Computed values

Compound	Symmetry	System	Theory	Remark	Result	experiment
Zn₂MnN₃	Cmc2₁	(100) face, 9.4 Å thick film	DFT (r2SCAN)	not the ground state	average nearest-neighbor distance 1.822 Å; extent of the slab's atomic coordinates along the surface normal 7.648 Å; separation of the closest pair of atoms 1.712 Å	-
Co₂NiGe₂	P-6m2	(11-20) face, 5.8 Å thick film	hybrid DFT (HSE06)	not the ground state	theoretical bandgap 0.00 eV	-
PdNi2InSb	P3m1	(11-20) surface, 8.4 Å film	HSE12s	-	work function 4.70 eV	-
sodium hydrogen difluoride	Pnnm	(001) face, 10.3 Å thick film	SevenNet-0 (machine-learned potential)	-	specific surface energy 0.29 J/m2	-
Zn₃Cd₄SeS₆	C2	large pair separation	HISS	doubtful: it includes the strain energy of another functional's geometry	energy change ΔE on forming the pair from isolated defects -0.014 eV	-
ordered Cd₀.₅Zn₀.₅O	Cmc2₁	(010) face, 12.6 Å thick film	WC	doubtful: it includes the strain energy of another functional's geometry	specific surface energy 1.34 J/m2	-
AgCu₂Sn₃	R-3c	-	PET-MAD-S 1.6 (machine-learned potential)	-	Voigt–Reuss–Hill shear modulus 19.05 GPa; Hill-averaged Young's modulus 52.81 GPa; maximum zone-centre vibrational frequency of the computational cell 217.2 cm-1; formation energy referenced to the P63/mmc phases of SnCu and SnAg 21.51 meV atom⁻¹; isotropic Poisson ratio (VRH) 0.386	-
WPtSrO₆	P312	neutral O vacancy, calculated in a cell of 27 atoms	r²SCAN+D3(BJ)-ATM	-	theoretical largest gap near E_F 2.159 eV; theoretical gap between the highest occupied and lowest unoccupied levels 2.159 eV	-
Co4Ni	Immm	-	DFT (r2SCAN)	-	total magnetic moment per atom 1.58 μ_B/atom	-
ZnRhScMg	F-43m	(110) face, 4.5 Å thick film	BEEF-vdW	-	work function 3.51 eV	-
Ag₂RuV	P4/nmm	(100) face, 8.8 Å thick film	r²SCAN+SOC	-	work function 4.19 eV	-
monoclinic yttrium niobate	-	Bi atom occupying a Nb lattice site, 1-in-4 replacement	rSCAN	-	theoretical largest gap near E_F 2.418 eV; theoretical gap between the highest occupied and lowest unoccupied levels 2.418 eV	undoped YNbO4 (monoclinic fergusonite, C2/c): band gap 4.55 eV (powder, UV-vis diffuse reflectance)
Sn₂YMg	I4/mmm	(100) face, 4.5 Å thick film	DFT (PBEsol)	-	work function 3.29 eV	-
Al2B2N3As	Cm	(010) surface, 5.3 Å film	optB88-vdW	-	ionization potential (IP) 5.53 eV	-
Mg2CdZnSe4	Cm	(010) surface, 10.4 Å film	mBEEF	-	ionization potential (IP) 6.46 eV	-
Ni₄TiP₂	P4₂/mnm	(001) face, 5.3 Å thick film	r²SCAN+rVV10	-	work function 4.70 eV	-